DFT results

GW (G0W0 from PBEsol) run on cubic TiSrO3, -1% axial strain in the [001] direction finished: calculated smallest valence-to-conduction band gap at the same k-point = 3.632 eV; vs experimental value: unstrained TiSrO3 (cubic perovskite, Pm-3m): smallest direct gap = 3.77 eV (single crystal, 300 K, spectroscopic ellipsometry)
GGA-PBE run on FeMnC2O6 [R-3, rhombohedral] finished: lattice constant a = 4.766 Å, c-axis length = 15.56 Å, calculated density = 3.757 g/cm^3, ⟨d_NN⟩ = 1.476 Å
MACE-MPA-0 (machine-learned potential) run on TaTiSi4 [Amm2, orthorhombic], +1% axial strain in the [010] direction finished: energy relative to the unstrained structure = 1.078 meV atom⁻¹, stress along the uniaxial loading direction (positive for tension) = 2.377 GPa
PET-MAD-S 1.6 (machine-learned potential) run on Bi2Cs3Br9 [P-3m1, trigonal], +1.5% axial strain in the [1-100] direction finished: cell volume per atom = 39.8 Å^3/atom; vs experimental value: unstrained Bi2Cs3Br9 (P-3m1): volume = 38.79 Å³/atom (diffraction)
SevenNet-l3i5 (machine-learned potential) run on BiNaF2Br2 [P4mm, tetragonal] finished: cell volume per atom = 19.8 Å^3/atom
GGA-PBEsol run on CuAu-ordered Ga0.5Al0.5N finished: cell volume per atom = 10.9 Å^3/atom
DFT-LDA run on ordered CoGe0.25Si0.75 [R3, rhombohedral] (remark: doubtful: it includes the strain energy of another functional's geometry) finished: formation energy from the elements = -0.59 eV/atom
PET-OMAD-S (machine-learned potential) run on Al2Ti4CN [P-3m1, trigonal], -1% axial strain in the [1-100] direction finished: cell volume per atom = 13.2 Å^3/atom
GGA-PBEsol run on CdAg2SiSe4 [I-4, tetragonal] finished: cell volume per atom = 25.0 Å^3/atom
PBE+U run on Fe2AsO5 [C2/c, monoclinic] finished: cell volume per atom = 12.5 Å^3/atom
GFN1-xTB (tight binding) run on TiO2 [P3_221, trigonal], -1.6% axial strain in the [1-100] direction finished: cell volume per atom = 16.9 Å^3/atom; vs experimental value: unstrained TiO2 (P42/mnm): volume = 10.40 Å³/atom (diffraction)
HSE run on GaIn2Al3Se6Te3, free-standing 2D crystal (remark: doubtful) finished: VBM depth below vacuum = 5.86 eV
GGA-PBE run on AlGaO3 [R3c, rhombohedral], -1% (0001) biaxial strain finished: direction-averaged hole mass m_h (harmonic mean) = 1.465 m0
GGA-PBEsol run on Ga2In4N3As3 [Cm, monoclinic] finished: DOS within ~0.4 eV of E_F = 0.151 states/eV per atom
GGA-PBEsol run on Si [Pm-3m] finished: DOS within ~0.2 eV of E_F = 0.425 states/eV per atom, average Fermi velocity = 13.38 10⁵ m/s
GGA-PBEsol run on InAlSc4N6 [Pm, monoclinic] (remark: doubtful) finished: static ε_r = 47.1